DFT results

[r²SCAN+U] MnV₂O₇ in Cc, no. 9: volume per atom = 13.9 Å³/atom
[the study of a defect (r²SCAN, against HSE06's band edges)] Zn₂TeSe in I4̄2d, no. 122, interstitial H atom (Hᵢ): E_form (mid-gap Fermi level, growth conditions favoring the defect) = 2.14 eV
[r2SCAN meta-GGA] Nd₈V₇SiO₃₂ in I222, no. 23: shear elastic modulus = 42 GPa, Young modulus = 113 GPa
[r2SCAN meta-GGA] RuIrSiP in P21/c: volume per atom = 13.8 Å³/atom
[r²SCAN+D4] chalcostibite CuSbS₂ in Pnma, no. 62: volume per atom = 20.6 Å³/atom; vs expt.: volume = 20.69 Å³/atom (diffraction)
[r2SCAN meta-GGA] Ti₃N₂F₂ in R3̄m, no. 166: density = 4.60 g/cc, cohesive energy (E_coh) = 6.07 eV/atom, DOS(E_F) = 0.425 per eV per atom
[r2SCAN meta-GGA] Cd12As7Te2 in C2/m: density = 6.05 g/cc, cohesive energy (E_coh) = 2.00 eV/atom, DOS(E_F) = 0.207 per eV per atom
[r2SCAN meta-GGA] Ce₂Ta₄C₅ in C2/m, no. 12: bulk modulus K = 209 GPa
[r2SCAN meta-GGA] Mg₄MnNbN₆ (101̄) in C2, no. 5: workfunction = 4.37 eV
[r2SCAN meta-GGA] TcP (101) in Pnma, no. 62: workfunction = 5.03 eV
[r²SCAN+rVV10] Ba₂AuO₃ (401) in Cmcm, no. 63 (remark: may be polar): surface formation energy = 0.90 J/m2
[HSE06 hybrid DFT] MgHgO₂ in P6₃/mmc, no. 194: calculated minimum direct energy gap = 3.46 eV, calculated electronic band gap E_g with SOC included = 3.08 eV
[r2SCAN meta-GGA] Ti₁₃C₁₂Bi in P3m1, no. 156: enthalpy of formation = -0.91 eV/atom
[r2SCAN meta-GGA] MgGaAlSnN₄ in I4̄, no. 82: shear elastic modulus = 90 GPa, Young modulus = 229 GPa
[derived from the study of a defect (r²SCAN, against HSE06's band edges), and from the study of self-trapping (r²SCAN, with the carrier's self-interaction removed)] Zn₂SiO₄-I: hole-to-proton replacement energy = -1.46 eV
[r2SCAN meta-GGA] ZnRe₂N₄ in Pnnm, no. 58: bulk modulus K = 175 GPa